Calculated properties

[DFT-PBEsol] NbCu3 intermetallic in Pm-3m: formation energy from the elements = 0.36 eV atom⁻¹
[BEEF-vdW] TaPt in Pmma: formation energy from the elements = -0.57 eV atom⁻¹
[rev-vdW-DF2] MoV2C in Cmcm: formation energy from the elements = -0.31 eV atom⁻¹
[DFT-PBEsol] K3 Na3 Ni1 O6 Zn2 in P31m: formation energy from the elements = -0.91 eV atom⁻¹
[TM] Sr2RhZn intermetallic in R3m (remark: doubtful: it includes the strain energy of another functional's geometry): formation energy from the elements = -0.22 eV atom⁻¹
[WC] In3Al2P5 in R3m (remark: doubtful: it includes the strain energy of another functional's geometry): formation energy from the elements = -0.34 eV atom⁻¹
[SevenNet-l3i5 (machine-learned potential)] Mg3LaPr2Ag3 in Amm2: formation energy from the elements = -0.27 eV atom⁻¹
[DFT (r2SCAN)] copper indium aluminum selenide Cu2InAlSe4 in Aem2: formation energy from the elements = -0.62 eV atom⁻¹
[hybrid DFT (HSE06)] Cl1 La1 O4 Sb2 in P4/mmm (remark: doubtful: it includes the strain energy of another functional's geometry): formation energy from the elements = -2.01 eV atom⁻¹
[PET-OMat-S (machine-learned potential)] nickel gallium sulfide Ni2GaS3 in Cc: formation energy from the elements = -0.45 eV atom⁻¹
[hybrid DFT (HSE06)] I1 Li1 Ni2 O6 in R3: formation energy from the elements = -1.15 eV atom⁻¹
[DFT (r2SCAN)] niobium vanadium chromium nitride Nb2VCr2N5 in R3m (remark: doubtful: it includes the strain energy of another functional's geometry): formation energy from the elements = -0.95 eV atom⁻¹
[DFT (r2SCAN)] Cd2SnGeAs4 in Ama2: formation energy from the elements = -0.10 eV atom⁻¹
[DFT-PBEsol] ZrWCSi in R3m: formation energy from the elements = -0.38 eV atom⁻¹
[PET-MAD-S 1.6+D3(BJ) (machine-learned potential)] Al2 Cu1 P1 S2 in I-4m2: formation energy from the elements = -0.91 eV atom⁻¹
[DFT-PBEsol] potassium indium telluride KInTe in Cmcm: formation energy from the elements = -0.64 eV atom⁻¹
[r²SCAN+D3(BJ)] Br3 F1 H2 In2 in P3m1: formation energy from the elements = -0.69 eV atom⁻¹
[DFT-PBEsol] HfTiAg intermetallic in P4/mmm: formation energy from the elements = -0.09 eV atom⁻¹
[MACE-MPA-0 (machine-learned potential)] Zr2FeIn3 intermetallic in P63/mmc (remark: not the ground state): formation energy from the elements = -0.03 eV atom⁻¹
[DFT (LDA)] Li8 O16 Se3 W1 in P2: formation energy from the elements = -1.82 eV atom⁻¹
[MACE-MPA-0 (machine-learned potential)] Zn3N2 in I4/mmm: formation energy from the elements = 0.23 eV atom⁻¹ [experiment: Zn3N2 (Ia-3): formation enthalpy -43.5 kJ/mol (powder, high-temperature oxide melt drop solution calorimetry)]
[DFT (r2SCAN)] C2 N3 Ti4 V1 in R3m (remark: doubtful: it includes the strain energy of another functional's geometry): formation energy from the elements = -1.46 eV atom⁻¹
[DFT-PBEsol] rubidium magnesium zinc sulfide Rb2MgZn2S4 in C2/m: formation energy from the elements = -1.12 eV atom⁻¹
[MS2] Mg4PdCu2 intermetallic in R-3m (remark: doubtful: it includes the strain energy of another functional's geometry): formation energy from the elements = -0.20 eV atom⁻¹